Task: estimate the r2SCANh result for brown phase BaNd₂CuO₅ (remark: 4f levels left out).
Answer: calculated least direct gap 3.51 eV

Task: estimate the rev-vdW-DF2 result for Th3P4-type La$_3$Se$_4$.
Answer: longitudinal speed of sound 4.09 km/s, transverse speed of sound 2.14 km/s and Debye temperature 240 K
Experiment gives it a Debye temperature of 195 K (calorimetric).

Q: What does r2SCAN+D3 give for zabuyelite (Li$_2$CO$_3$) [C2/c] (remark: of the electrons alone, at long wavelengths)?
A: The refractive index is 1.54 and the birefringence is 0.140.
When Li2CO3 (C2/c) is measured, the refractive index is 1.43 (monoclinic, at 589 nm, lower of two listed values).

Q: What does r2SCAN+rVV10 give for YbVO4 [I41/amd]?
A: The spin moment of Yb is 0.97 μB.

Task: estimate the B3LYP result for the cesium gadolinium cadmium selenide CsGdCdSe$_3$ [Cmcm] (on the r2SCAN+rVV10 structure).
Answer: calculated least direct gap 3.44 eV
In experiments on CsGdCdSe3 (Cmcm), the band gap is 2.6 eV (single crystal, (010) face).

Task: estimate the r2SCAN meta-GGA result for cubic Zr$_3$N$_4$.
Answer: volume 11.1 Å³ per atom
In the lab, it shows a volume of 10.94 Å³/atom (diffraction).

Q: What does HSE06 hybrid DFT give for CsOH [Cmc2$_1$]?
A: The calculated band gap is 5.25 eV.

Q: What does AM05 give for Cd$_2$SiO$_4$ [Fddd]?
A: The isotropic shear modulus is 40.9 GPa, the isotropic Young's modulus is 110 GPa, the isotropic Poisson's ratio is 0.344, the elastic constant C11 is 171 GPa, the elastic constant C12 is 60.0 GPa and the elastic constant C13 is 130 GPa.

Q: What does vdW-DF2 give for the ruthenium selenide RuSe$_2$ [Pa$\bar{3}$]?
A: The lattice constant a is 6.226 Å.
Experiment gives it a = 5.92 Å (C2 (pyrite type)).

Task: estimate the r2SCANh result for intermetallic LuAu$_2$ [I4/mmm].
Answer: volume 19.8 Å³ per atom

Q: What does optB86b-vdW give for matlockite-type BaClF?
A: The elastic constant C33 is 67.7 GPa, the elastic constant C44 is 20.9 GPa and the elastic constant C66 is 25.9 GPa.
When it is measured, the C33 is 65.6 GPa (sound velocities), the C44 is 20.4 GPa (sound velocities) and the C66 is 23.8 GPa (sound velocities).

Task: estimate the r2SCAN+rVV10 result for tetragonal GdC$_2$.
Answer: cohesive energy 6.90 eV per atom

Task: estimate the AM05 result for chalcopyrite GaCuTe$_2$.
Answer: calculated band gap 0.35 eV
In experiments on it, the band gap is 1.18 eV (chalcopyrite).

Q: What does AM05 give for rutile MnF$_2$?
A: The volume is 13.1 Å³ per atom.
Experimentally, it has a volume of 13.11 Å³/atom (diffraction).

Q: What does r2SCAN meta-GGA give for Ba$_3$GeS$_5$ [Pnma]?
A: The cohesive energy is 4.63 eV per atom.

Q: What does rev-vdW-DF2 give for intermetallic Ti$_2$Ga [P6$_3$/mmc]?
A: The spin moment of Ti is 0.00 μB.

Task: estimate the vdW-DF2 result for intermetallic CeRhIn$_5$ [P4/mmm].
Answer: magnetic moment 0.16 μB per atom

Q: What does PBE+U give for cubic FeS$_2$?
A: The electronic permittivity is 9.10.
In the lab, FeS2 (Pa-3) shows an electronic permittivity of 21.32 (infrared reflectivity oscillator fit).

Task: estimate the optB88-vdW, Reuss's bound, as under hydrostatic pressure result for 2H-MoSe$_2$.
Answer: bulk modulus 37 GPa
Experimentally, MoSe2 (P63/mmc) has a bulk modulus of 45.7 GPa (2H, high-pressure X-ray diffraction).

Task: estimate the r2SCAN+D4 result for K3Cu3Th2S7 [Cmcm].
Answer: volume 23.2 Å³ per atom
As measured, K3Cu3Th2S7 (Pbcn) has a volume of 23.32 Å³/atom (273 K, diffraction).

Task: estimate the r2SCAN meta-GGA result for La4FeSb2S10 [Pbcm].
Answer: cohesive energy 4.88 eV per atom

Task: estimate the vdW-DF3-opt2 result for 1T-VSe$_2$ [P$\bar{3}$m1].
Answer: volume 19.5 Å³ per atom

Task: estimate the RPBE result for the barium vanadium oxide BaV$_6$O$_{11}$ [P6$_3$/mmc].
Answer: volume 11.2 Å³ per atom

Q: What does AM05 give for hcp Dy [P63/mmc]?
A: The lattice constant a is 3.555 Å and the lattice constant c is 5.550 Å.
In the lab, it shows a = 3.57, c = 5.64 Å (hcp).